Computed values

We ran HSE06 on ScInTe3 [Cmc2_1] and found that its calculated min. direct gap is 1.39 eV. We ran r2SCAN+U on m-HfO2 and found that its calculated min. direct gap is 4.66 eV. Experiment gives it a smallest direct gap of 5.61 eV (monoclinic, powder, 300 K, diffuse reflectance). We ran HSE06 on monoclinic Gd2O3 [C2/m] and found that its calculated min. direct gap is 5.29 eV and its calculated SOC-corrected band gap is 5.27 eV. In experiments on it, the optical gap is 5.1 eV (roughly, at an unstated temperature, by electron energy-loss spectroscopy, on a thinned polycrystal). When Li2InAlSe4 [I-4] is calculated with HSE06, the calculated min. direct gap is 3.22 eV. We ran HSE06 on AgCd2AlTe4 [I-42m] and found that its calculated min. direct gap is 1.83 eV. We ran HSEsol on ZnGaPS [R3m] and found that its calculated min. direct gap is 2.78 eV, its calculated SOC-corrected band gap is 2.65 eV, its density is 4.18 g/cm3 and its energy above the convex hull of competing phases is 28 meV per atom. When TlV3O8 [P2_1/m] is calculated with HSE06, the calculated min. direct gap is 2.86 eV. When Ba2CoO4 [Pnma] is calculated with HSE06, the calculated min. direct gap is 3.19 eV. We ran HSE06 on Sc2V3O8 [C2/m] and found that its calculated min. direct gap is 1.96 eV. We ran HSE06 on Ca3Ga2Hf2SiO12 [I4_1/acd] and found that its calculated min. direct gap is 5.75 eV, its density is 5.61 g/cm3 and its energy above the convex hull of competing phases is -30 meV per atom. When MgV8O20 [Pm] is calculated with HSE06, the calculated min. direct gap is 0.84 eV. We ran HSE06 on Li5YS4 [Immm] and found that its calculated min. direct gap is 3.50 eV. When CIPS (CuInP2S6) [Cc] is calculated with HSE06, the calculated min. direct gap is 2.65 eV. We ran HSE06 on Mg3Se2S [Cc] and found that its calculated min. direct gap is 3.83 eV. When GaSi3C3N [Pm] is calculated with HSE06, the calculated min. direct gap is 4.22 eV and the calculated SOC-corrected band gap is 3.60 eV. When TlZn3GaO6 [R3m] is calculated with HSE06, the calculated min. direct gap is 2.03 eV. When Al3BN4 [Cm] is calculated with HSE06, the calculated min. direct gap is 5.31 eV. When RuAs4 [P2_1/c] is calculated with HSE06, the calculated min. direct gap is 0.98 eV. When ZnAlBS4 [I-4] is calculated with HSE06, the calculated min. direct gap is 4.09 eV. We ran HSE06 on pyrochlore Lu2V2O7 [Fd-3m] and found that its calculated min. direct gap is 2.41 eV, its density is 7.74 g/cm3 and its energy above the convex hull of competing phases is 41 meV per atom. We ran HSE06 on (NO2)PtF6 [Cmmm] and found that its calculated min. direct gap is 1.37 eV. When ordered Mg0.8Zn0.2Se [R3m] is calculated with HSE06, the calculated min. direct gap is 3.05 eV. We ran HSEsol on BaLa4Ti4O15 [P3c1] and found that its calculated min. direct gap is 4.63 eV, its calculated SOC-corrected band gap is 4.56 eV, its density is 6.35 g/cm3 and its energy above the convex hull of competing phases is 13 meV per atom. Measurements on BaLa4Ti4O15 (P-3c1) find a band gap of 3.85 eV (powder, diffuse reflectance onset). When BaWN3 [P2_1/c] is calculated with HSE06+D3, the calculated min. direct gap is 2.33 eV, the density is 7.59 g/cm3 and the energy above the convex hull of competing phases is 68 meV per atom.